DFT (PBEsol) predicts that ScCo₃C (Pm-3m) has a volume of 10.6 Å³ per atom.
vdW-DF-cx gives InB₂N₃ (Fmm2) a volume of 10.8 Å³ per atom.
PET-OMat-S (machine-learned potential) predicts that Ga3Al3N3As2P (P31m) (-1.2% biaxial strain in the (0001) plane) has a volume of 16.4 Å³ per atom.
PET-MAD-S 1.6 (machine-learned potential) gives Zr₃Mo₂N₅ (R-3m) a volume of 11.3 Å³ per atom.
DFT (PBE) gives HfSn₃S₈ (R-3m) a volume of 24.3 Å³ per atom.
MACE-MPA-0 (machine-learned potential) gives Mn₂RuPtP₂ (Pmn2₁) a volume of 13.8 Å³ per atom.
PET-MAD-S 1.6+D3(BJ) (machine-learned potential) predicts that Bi₄AsTe₄Cl (C2/m) has a volume of 32.6 Å³ per atom.
PET-OMat-S (machine-learned potential) gives Li₂HfMoO₆ (R3) a volume of 10.9 Å³ per atom.
r2SCAN+D3(BJ) gives NbMo₃Se₈ (Pmm2) a volume of 20.8 Å³ per atom.
DFT (PBEsol) gives Sn (R-3) a volume of 30.2 Å³ per atom. As measured, Sn (I41/amd) has a volume of 27.06 Å³/atom (298 K, diffraction).
PBE+U predicts that La₂CoNiO₆ (R-3) has a volume of 11.7 Å³ per atom.
DFT (PBEsol) gives omega-phase Ti a volume of 16.5 Å³ per atom. When Ti (P63/mmc) is measured, the volume is 17.66 Å³/atom (diffraction).
Stillinger-Weber (force field) predicts that ZnTe (P6₃mc) has a volume of 28.4 Å³ per atom. In the lab, ZnTe (F-43m) shows a volume of 28.08 Å³/atom (diffraction).
Stillinger-Weber (force field) predicts that Cd₂Zn₂TeSe₃ (Fmm2) has a volume of 26.6 Å³ per atom.
GFN1-xTB (tight binding) gives InGaN₂ (P3m1) (+2% biaxial strain in the (10-10) plane) a volume of 15.3 Å³ per atom.
DFT (PBEsol) predicts that Hf3N4 (Fd-3m) has a volume of 13.0 Å³ per atom. In experiments on Hf3N4 (I-43d), the volume is 10.75 Å³/atom (diffraction).
rev-vdW-DF2 gives GaBNP (P3m1) a volume of 13.3 Å³ per atom.
MACE-MPA-0 (machine-learned potential) gives CaLu2FeO6 (R-3) a volume of 13.0 Å³ per atom.
DFT (PBE) predicts that Cd₆SSe₅ (P2/m) has a volume of 23.3 Å³ per atom.
DFT (PBE) gives NaBiTi₂O₆ (P4mm) a volume of 13.3 Å³ per atom.
r2SCAN meta-GGA gives AlCu (P4/mmm) (-2.25% uniaxial strain along [110]) (remark: doubtful: it relaxed to a cell whose proportions differ from the given one's by over 8%) a volume of 13.0 Å³ per atom. As measured, unstrained AlCu (C2/m) has a volume of 14.03 Å³/atom (diffraction).
GFN1-xTB (tight binding) predicts that rhombohedral BN has a volume of 9.2 Å³ per atom. When BN (F-43m) is measured, the volume is 5.91 Å³/atom (diffraction).
r2SCAN meta-GGA gives Ta₂O₅ (Cmmm) a volume of 13.9 Å³ per atom. Experiment gives Ta2O5 (Pmmm) a volume of 12.73 Å³/atom (diffraction).
DFT-LDA gives NaAlSi (P4/nmm) (+1% biaxial strain in the (110) plane) a volume of 20.1 Å³ per atom. Measurements on unstrained NaAlSi (P4/nmm) find a volume of 21.03 Å³/atom (diffraction).